According to PET-MAD-S 1.6+D3(BJ) (machine-learned potential), WMoS2Se2 (P3m1) has a volume of 19.2 Å^3/atom.

According to PBEsol, Ti2GeSi3 (C2, monoclinic) (biaxially strained by -3% in the (001) plane) has a lattice parameter along the a axis of 4.676 Å, a cell parameter along the b axis of 8.030 Å, a lattice constant c of 4.918 Å, a mass per unit volume of 5.163 g/cc, an average distance from each atom to its closest neighbor of 2.542 Å and a shortest Ti nearest-neighbour distance of 2.549 Å.

According to PET-OMat-S (machine-learned potential), Nb4TaN5 (C2/m) has a lowest Γ-point phonon frequency excluding acoustic modes (imaginary reported as negative) of 38.54 cm-1.

According to PW91, CaAl2HfO6 (P4/mmm, tetragonal) has a calculated band gap of 2.33 eV.

At the GLLB-SC level, GaBN2 (P-62m, hexagonal) (at 0.5 GPa) shows a conduction-band effective mass of 0.49 m_e.

According to PBE, HfTiSi2 (Pmc21, orthorhombic) (biaxially strained by -0.75% in the (001) plane) has a volume of 16.0 Å^3/atom.

According to PBEsol, TaTiNb2Cu4 (P4mm, tetragonal) (at 8 GPa) has an electronic density of states near the Fermi level (within about 0.2 eV) of 0.757 states/eV per atom.

According to PBEsol, delafossite CuInO2 (R-3m) (-3% biaxial strain in the (0001) plane, other dimensions held) has an average distance from each atom to its closest neighbor of 1.890 Å, a shortest In nearest-neighbour distance of 2.146 Å and a longest center-to-vertex distance in the In coordination polyhedron of 2.146 Å.

At the PBE+D3(BJ) level, AlB7N8 (Cmm2) shows an E_form of -1.11 eV per atom.

At the PBE level, ScGaY2N4 (P-42m) shows a conduction-band effective mass of 0.29 m_e.

According to PBE, TaNb5N6 (R32) (at 3 GPa) has a lattice parameter along the a axis of 5.107 Å, a lattice constant c of 17.26 Å, a mass per unit volume of 9.324 g/cc, an average distance from each atom to its closest neighbor of 2.221 Å, a shortest Nb nearest-neighbour distance of 2.224 Å and a longest center-to-vertex distance in the Nb coordination polyhedron of 2.235 Å.

According to PET-MAD-S 1.6 (machine-learned potential), CsRbAgInF6 (F-43m, cubic) has a lowest Γ-point phonon frequency excluding acoustic modes (imaginary reported as negative) of -39.67 cm-1.

According to PET-OMAD-S+D3(BJ) (machine-learned potential), MgCd2S3 (P63mc, hexagonal) has a K0 of 63 GPa.

According to GLLB-SC, Hf3Sn3N8 (R3, rhombohedral) has a calculated direct band gap of 2.623 eV.

According to PBEsol, In2GaN3 (Cm, monoclinic) has a mass per unit volume of 6.733 g/cc, an average distance from each atom to its closest neighbor of 2.034 Å, a lattice parameter along the a axis of 17.70 Å, a cell parameter along the b axis of 3.398 Å, a lattice constant c of 5.929 Å and a lattice angle β of the conventional cell of 109.1 degrees.

According to PBEsol, Ga5Al3N8 (Cm) (+1.5% uniaxial strain along [001]) has a lattice parameter along the a axis of 11.62 Å, a cell parameter along the b axis of 3.142 Å, a lattice constant c of 11.08 Å, a mass per unit volume of 5.060 g/cc, an average distance from each atom to its closest neighbor of 1.918 Å and a shortest N nearest-neighbour distance of 1.901 Å.

According to PBEsol, a two-dimensional (2D) nanosheet of Hf3TiSe8 has an electron affinity of 5.32 eV.

At the PBE level, ScAlO3 (Cm, monoclinic) (+2% equibiaxial strain in (100), other strain components zero) shows an average in-plane stress (tensile positive) of 6.032 GPa.

Experimentally, PtSi (Pnma) has a volume of 14.95 Å³/atom (diffraction). According to PBE, MnP-type PtSi has a volume of 15.4 Å^3/atom.

According to rev-vdW-DF2, CrSe2 (P-3m1) (+0.75% biaxial strain in the (0001) plane) has a net spin moment of 0.74 μ_B/atom.

According to r2SCAN, In3AlN4 (Cm, monoclinic) (+1.5% equibiaxial strain in (001), other strain components zero) has a conduction-band effective mass of 0.09 m_e.

According to BLYP, ScBPAs (R3m, rhombohedral) has an orientationally averaged effective hole mass (harmonic average) of 0.565 m_e.

According to PBE0@PBE, HfZrS4 (P-3m1, trigonal) (at 1 GPa) has a calculated direct band gap of 3.141 eV.

At the r2SCAN level, B3Al4NAs6 (R3m) shows a volume of 17.1 Å^3/atom.

At the PBEsol level, a two-dimensional (2D) nanosheet of ZrSSe shows an average in-plane Young's modulus of the sheet of 69.42 N/m.

According to PBE, Li8Se3O (Pm-3m, cubic) has a mass per unit volume of 2.782 g/cc, an average distance from each atom to its closest neighbor of 2.329 Å, a lattice parameter along the a axis of 5.689 Å and an average distance from the Se site to its 8 nearest neighbors of 2.539 Å.

According to PBE+U, Gd6Pt2Ga (Immm, orthorhombic) has an E_form of -0.66 eV per atom.

At the rev-vdW-DF2 level, CdHfCl6 (R-3m, rhombohedral) (remark: doubtful) shows a lattice parameter along the a axis of 12.07 Å.

According to PBE, Fe2P-type CoNiP has a mass per unit volume of 7.600 g/cc, an average distance from each atom to its closest neighbor of 2.221 Å, a lattice parameter along the a axis of 5.824 Å, a lattice constant c of 3.316 Å and an average distance from the Co site to its 11 nearest neighbors of 2.519 Å.

According to r²SCAN+rVV10, InBN2 (Pmm2, orthorhombic) has a mass per unit volume of 5.182 g/cc, an average distance from each atom to its closest neighbor of 1.596 Å, a lattice parameter along the a axis of 2.855 Å, a cell parameter along the b axis of 6.222 Å, a lattice constant c of 5.542 Å and an average distance from the In site to its 3 nearest neighbors of 2.021 Å.

At the PW91 level, VN (Fm-3m, cubic) shows an electronic density of states near the Fermi level (within about 0.2 eV) of 0.832 states/eV per atom and a mean Fermi speed of 4.429 10⁵ m/s.

At the rev-vdW-DF2 level, ZrSn2Se6 (C2/m) (on the lattice of TiSn2Se6) shows an electronic density of states near the Fermi level (within about 0.2 eV) of 0.213 states/eV per atom.